Calculated properties

At the GGA-PBEsol level, Si (space group P21/m) (at 4 GPa) (remark: without LO-TO splitting) shows a highest optical phonon frequency at Γ of 565 cm-1. Experiment gives Si (diamond cubic, Fd-3m) at ambient pressure a highest zone-centre phonon of 520.4 cm⁻¹ (Raman spectroscopy). At the GGA-PBEsol level, trigonal ScCu$_2$YO$_4$ (space group P-3m1) shows a lowest zone-center optical phonon frequency (negative if imaginary) of 42.51 cm-1, an average ε$_∞$ of 5.596, a long-wavelength index of refraction (isotropic average) of 2.366 and an optical anisotropy Δn (n$_e$ − n$_o$) of -0.147. According to RPA@r²SCAN, rhombohedral RbLaSeTe (space group R3m) has an E$_f$ of -1.8 eV per atom. At the GGA-PBEsol level, VWCN (space group Pmn21) shows a V/N of 9 A^3/atom. At the LDA level, cubic SrLaInSn (space group F-43m) (remark: doubtful: it includes the strain energy of another functional's geometry) shows an E$_f$ of -0.6 eV per atom. At the GGA-PBEsol level, ScAl3N4 (space group R3m) shows a lowest zone-center optical phonon frequency (negative if imaginary) of 92.30 cm-1, an average ε$_∞$ of 5.403, a long-wavelength index of refraction (isotropic average) of 2.324 and an optical anisotropy Δn (n$_e$ − n$_o$) of -0.054. At the GGA-PBEsol level, rhombohedral BaY$_2$Si$_6$ (space group R-3m) shows an E$_f$ of -0.5 eV per atom. At the AM05 level, rhombohedral La$_2$TeH$_4$ (space group R-3m) shows a conduction-band effective mass of 0.70 m_e.